Computed values

Task: estimate the DFT (r2SCAN) result for LaAuIn [P-62m].
Answer: volume 25.4 Å³/atom
When it is measured, the volume is 24.79 Å³/atom (diffraction).

Task: estimate the DFT (r2SCAN) result for Cd4TeSe3 [Pmm2, No. 25].
Answer: volume 30.3 Å³/atom

Q: What does r²SCAN+U+rVV10 give for Sr2V3O9 [Cc, No. 9]?
A: The volume is 13.0 Å³/atom.

Q: What does DFT (r2SCAN) give for Pt5Ge [Cmmm, No. 65]?
A: The volume is 15.2 Å³/atom.

Q: What does DFT (r2SCAN) give for Ti2V2C3 [R-3m, No. 166]?
A: The volume is 10.5 Å³/atom.

Q: What does r²SCANh give for bismuth oxytelluride [I4/mmm, No. 139]?
A: The volume is 20.1 Å³/atom.

Q: What does DFT (r2SCAN) give for La3Al5O12 garnet?
A: The volume is 11.9 Å³/atom.

Q: What does DFT (PBEsol) give for Sc4Sn3 [I-43d, No. 220]?
A: The volume is 23.1 Å³/atom.

Task: estimate the r²SCAN+rVV10 result for cubic perovskite strontium stannate.
Answer: volume 13.3 Å³/atom
As measured, SrSnO3 (Pnma) has a volume of 13.13 Å³/atom (diffraction).

Q: What does r²SCAN+rVV10 give for ThSiTe [I4/mmm, No. 139]?
A: The volume is 26.6 Å³/atom.

Task: estimate the r²SCAN+U result for Ho3CrO6 [R-3, No. 148].
Answer: volume 13.2 Å³/atom

Task: estimate the PBE0 result for Ca4Al2Si2O11 [C2, No. 5].
Answer: volume 10.8 Å³/atom

Q: What does DFT (r2SCAN) give for Ag9GaSe6 [P2_13, No. 198]?
A: The volume is 21.9 Å³/atom.
As measured, Ag9GaSe6 (P213) has a volume of 21.52 Å³/atom (diffraction).

Task: estimate the HSEsol result for Al32Si15CTe16 [P-4, No. 81].
Answer: volume 25.3 Å³/atom

Task: estimate the DFT (r2SCAN) result for Zr5Hg2In [I4/mmm].
Answer: volume 21.8 Å³/atom

Task: estimate the DFT (r2SCAN) result for MnPt7Sb2 [I4/mmm, No. 139].
Answer: volume 17.6 Å³/atom